Calculations on Al2CO [I-42d] (temperature: 300) with r2SCAN meta-GGA yield a c-axis phonon thermal conductivity κph at T = 300 K (Boltzmann transport equation, r²SCAN meta-GGA) of 46.08 W/mK. With Ziman's formula (on r2SCAN's electron-phonon coupling, with PBEsol's spin-orbit correction), we obtain for TaZn3 [Pm-3m] (spin-orbit: if heavy) a (1/ρ)(dρ/dT) of the phonon-limited resistivity at 300 K in r2SCAN with any SOC correction of 0.358 % per K. Calculations on LiZrSe2 [I4_1/amd] with r2SCAN meta-GGA yield a bulk modulus K of 72 GPa. Calculations on PaCoSn [F-43m] with r2SCAN meta-GGA yield an average volume per atom of 21.3 Å³ per atom. With AMSET, without screening, in r2SCAN with spin-orbit coupling, we obtain for Cu2CdP8 [P21/c] (temperature: 300, carriers: holes, doping: 19) a hole mobility at 300 K (AMSET) of 42 cm²/(V s), a Seebeck coefficient calculated with AMSET at 300 K and a hole concentration of 10¹⁹ cm⁻³ of 350 μV K⁻¹ and a p-type PF_max (AMSET, 300 K) of 16.0 μW/(cm K²). Calculations on NbMn2P12 [C2/c] with r2SCAN+U, with PBEsol+U's ε∞ yield a frequency of the highest optical mode at the Γ point (LO–TO splitting included) of 495 cm-1 and a greatest of the three principal refractive indices of 4.57. With r2SCAN meta-GGA, we obtain for Rh4Pd4Ge [I4/mmm] a bulk modulus K of 201 GPa. Measurements on CdSiAs2 (I-42d) find a band gap of 1.6 eV. Measurements on CdSiAs2 (chalcopyrite, I-42d) find a density of 5.12 g/cm³ (X-ray density, X-ray diffraction). With HSEsol, we obtain for CdSiAs2 [Pmc2_1] a calculated Eg (direct) of 0.45 eV and a mass density of 5.15 g/cm^3.